Compound & Space group & Case & Method & Calculated band-gap energy [eV] & experiment \\
\hline
Ni$_{3}$Al & Fm$\bar{3}$m & - & DFT-HSE06 & 0.00 & Ni3Al (phase not stated): band gap = 0 eV (metallic, no gap) \\
ordered W$_{0.375}$Mo$_{0.625}$ & P$\bar{4}$m2 & - & DFT-HSE06 & 0.00 & - \\
In2AlP2As & P3m1 & -0.5% biaxial strain in the (0001) plane & RS-DDH & 1.61 & - \\
TiIr$_{7}$ & Fm$\bar{3}$m & ε$_{biax}$ = +2% in the (001) plane, all other strains zero & HISS+SOC & 0.00 & - \\
BaAl$_{2}$O$_{4}$ & C2 & uniaxial [001] strain of -3.6%, laterally clamped & HISS & 7.00 & BaAl2O4 (P63): optical gap = 6.5 eV (roughly, at 10 K, by ultraviolet excitation spectroscopy, on a powder) \\
ordered Sn$_{0.6}$Ge$_{0.4}$Te$_{2}$ & P$\bar{3}$m1 & - & DFT-HSE06 & 0.00 & - \\
YLaPdCu & F-43m & - & HISS & 0.00 & - \\
K$_{2}$SiCl$_{6}$ & Fm$\bar{3}$m & at the lattice parameters of Rb$_{2}$SiCl$_{6}$ & DFT-PBEsol & 3.12 & - \\
NaTl3Br4 & Cmmm & - & r2SCAN0+SOC & 3.26 & - \\
TiS$_{2}$ & R$\bar{3}$m & at the lattice parameters of HfS$_{2}$ & HSEsol & 1.05 & unstrained TiS2 (C6, P-3m1): optical gap = 0.7 eV (298 K, Ti1+xS2, x near 0) \\
Al & Fm-3m & - & r2SCAN+SOC & 0.00 & band gap = 0 eV (a metal, no gap) \\
BaTeF$_{6}$ & C2/m & - & DD-RSH-CAM & 8.67 & - \\